Calculated properties

According to r2SCAN meta-GGA, epsilon-InSe [#187] has an average electronic contribution to the dielectric constant of 7.20, a ⟨ε_static⟩ of 9.7, an average polar optical phonon energy ħω_po of 25 meV and an average phonon energy of 16 meV. Experimentally, InSe (layered, R3m) has an electronic permittivity of 7 (along c, reflectivity). Experimentally, InSe (phase not stated) has a static permittivity of 10.6.
At the r2SCAN meta-GGA level, Bi3NbO7 [C2221] shows an average electronic contribution to the dielectric constant of 6.34.
According to r2SCAN meta-GGA, orthorhombic TaSrO₂N [#46] has an average electronic contribution to the dielectric constant of 6.77.
According to r2SCAN+rVV10 and r2SCAN, rhombohedral In₂ZnS₄ [#160] has an average electronic contribution to the dielectric constant of 6.87. Experimentally, In2ZnS4 (phase not stated) has an electronic permittivity of 6 (in the basal plane, 300 K, uniaxial (non-spinel) modification, infrared).